First-principles data

According to r2SCAN, Dy2MgS4 (Fd-3m) has a bulk modulus of 68 GPa. According to r2SCAN, Gd2OSe2 (Pnma, orthorhombic) has a bulk modulus of 71 GPa. According to r2SCAN, ordered CuIn0.5Ga0.5O2 (P-3m1, trigonal) has a bulk modulus of 152 GPa. At the r²SCAN+rVV10 level, Ca3CdO4 (Pmmn, orthorhombic) shows a bulk modulus of 101 GPa. According to r²SCAN+rVV10, Mg2HgZn2Se5 (I-4m2) has a bulk modulus of 57 GPa. According to r2SCAN, NaCaTiTaO6 (P2_1, monoclinic) has a bulk modulus of 150 GPa. According to r²SCAN+rVV10, BaAu3Bi3 (P6_3/m, hexagonal) has a bulk modulus of 53 GPa. At the r2SCAN level, CuGeAsTe (R3m, rhombohedral) shows a bulk modulus of 63 GPa. According to r2SCAN, Ag3GeS4 (I-42m, tetragonal) has a bulk modulus of 63 GPa. According to r2SCAN, ordered In0.5Al0.5Bi (I-42d, tetragonal) has a bulk modulus of 40 GPa. According to r²SCAN+U, brownmillerite Ca2Cr2O5 has a bulk modulus of 140 GPa. According to r²SCAN+rVV10, Sb3O7F (Cmmm) has a bulk modulus of 218 GPa. At the r2SCAN level, alpha-B6O shows a bulk modulus of 237 GPa. Measurements on it find a bulk modulus of 181 GPa. According to r2SCAN, CaMgSi (Pnma, orthorhombic) has a bulk modulus of 53 GPa. According to r2SCAN, K2AgSb (Cmcm) has a bulk modulus of 19 GPa. According to r²SCAN+rVV10, AgZnGaTe3 (P-4) has a bulk modulus of 50 GPa. At the PBEsol level, A15 V3Ge (Pm-3n, cubic) shows a bulk modulus of 202 GPa. As measured, V3Ge (Pm-3n) has a bulk modulus of 170 GPa (300 K). At the r²SCAN+rVV10 level, chalcopyrite CuAlS2 (I-42d) shows a bulk modulus of 91 GPa. Measurements on CuAlS2 (I-42d) find a bulk modulus of 94 GPa (chalcopyrite). At the r2SCAN level, ordered MgSe0.5S0.5 (P-4m2, tetragonal) shows a bulk modulus of 54 GPa. At the r²SCAN+U level, SrFeSbO5 (Pbam, orthorhombic) shows a bulk modulus of 121 GPa. At the r²SCAN+rVV10 level, ordered ZnTe0.5Se0.5 (R3m, rhombohedral) shows a bulk modulus of 59 GPa. According to r2SCAN, LiY2Ti2O5S2 (Immm) has a bulk modulus of 137 GPa. According to PBEsol, Hf2CuGe4 (Cmcm) has a bulk modulus of 130 GPa. According to r2SCAN, La3Co4Si4 (I-43m, cubic) has a bulk modulus of 104 GPa.